Computed values

| Formula | Space group | System | Functional | Remark | Result | lab value |
|---|---|---|---|---|---|---|
| Bi2ScO4F | C2/m | - | r2SCAN meta-GGA | - | conduction-band effective mass 0.43 m₀ | - |
| MgCd2Be2Te5 | I-4m2, No. 119 | - | HISS | - | conduction-band effective mass 0.23 m₀ | - |
| BaRuCoAs2 | I-4m2 | - | DFT-LDA | - | volume 19.5 Å3/atom | - |
| BeMgZn2S4 | P-42m, No. 111 | biaxially strained by -1% in the (100) plane | DFT (PBEsol) | without LO-TO splitting | maximum zone-center phonon frequency (no LO-TO splitting) 508 1/cm | - |
| VSnS2Se2 | P-3m1 | +2% biaxial strain in the (0001) plane | OFR2 | - | net magnetic moment μ 0.18 μB per atom | - |
| Mo2GeSi3 | P4mm, No. 99 | - | DFT-LDA | - | ΔE_f -0.48 eV/atom | - |
| zinc-blende CdSe | F-43m | - | DFT (PBEsol) | - | volume 28.2 Å3/atom | CdSe (P63mc): volume 28.05 Å³/atom (diffraction) |
| Co2HfGa | P4/mmm | - | r²SCAN+rVV10 | - | volume 13.3 Å3/atom | - |
| RbPbSbBr5Cl | P1, No. 1 | - | r2SCAN meta-GGA | - | volume 40.0 Å3/atom | - |
| MgAl2Se4 | P-42m, No. 111 | - | HSE06+BSE | - | index of refraction at 589 nm (excitons included) 2.497 | - |
| Fe2PtPd | Cmmm, No. 65 | - | r2SCAN meta-GGA | - | volume 13.8 Å3/atom | - |
| Cu2YGaS4 | I-4 | - | r2SCAN meta-GGA | - | conduction-band effective mass 0.31 m₀ | - |
| PbSn2ZnS4 | Cm, No. 8 | biaxially strained by +3% in the (100) plane | r²SCAN+SOC | - | calculated smallest direct gap 1.396 eV | - |
| BiSbTe5 | Cm | -1% uniaxial strain along [010] | r²SCAN+D3(BJ) | - | calculated electronic band gap 0.63 eV | - |
| GaAl3P3Sb | R3m | - | HSE06 hybrid DFT | - | calculated electronic band gap 1.21 eV | - |
| AlB2 | P6/mmm | +2.4% uniaxial strain along [11-20], other dimensions held | DFT (PBEsol) | - | lowest optical-branch frequency at the BZ center (negative for an imaginary mode) 270.6 1/cm | - |
| Ba2SrZr3O9 | P63/mmc, No. 194 | - | r2SCAN meta-GGA | - | hole effective mass (harmonic mean over directions) 1.700 m₀; highest Γ-point phonon frequency of the simulation cell 841.1 1/cm | - |
| Hf4Zr2TiCrN4 | Imm2 | - | PBEsol+SOC | - | N(E) within ~0.4 eV of E_F 0.599 states/eV per atom; highest spin moment of any atom 1.390 Bohr magnetons; highest atom-resolved orbital moment m_L in absolute value 0.020 Bohr magnetons | - |
| LaScIn2O6 | R-3, No. 148 | uniaxial strain ∥ [11-20]: -1.6% | r2SCAN meta-GGA | - | lowest optical-branch frequency at the BZ center (negative for an imaginary mode) 103.5 1/cm; mean electronic dielectric constant ε_∞ 3.873; n_avg (long-wavelength limit, mean over directions) 1.968 | - |
| L12 PtPd3 | - | - | r2SCAN meta-GGA | - | calculated density 14.27 g/cm3; mean NN distance 2.766 Å; cell parameter a 3.912 Å; ⟨d⟩ from the Pd site to its 12 NNs 2.766 Å | - |
| RbYIn2Cl6 | R3, No. 146 | - | DFT (PBEsol) | doubtful | conduction-band effective mass 2.17 m₀ | - |
| zinc-blende BeS | F-43m | - | WC | - | volume 14.3 Å3/atom | - |
| YCuTe2 | Cm, No. 8 | - | DFT (PBEsol) | - | cell parameter a 7.426 Å; lattice parameter b 4.293 Å; lattice constant c 6.777 Å; calculated density 6.267 g/cm3; mean NN distance 2.673 Å; mean nearest-neighbor distance d_NN(Te) 2.570 Å | - |
| Ca3SnSe4 | P4/mmm, No. 123 | biaxially strained by -2.4% in the (001) plane | r2SCAN meta-GGA | - | elastic strain energy 14.04 meV/atom; mean in-plane normal stress in the tension-positive convention -3.757 GPa | - |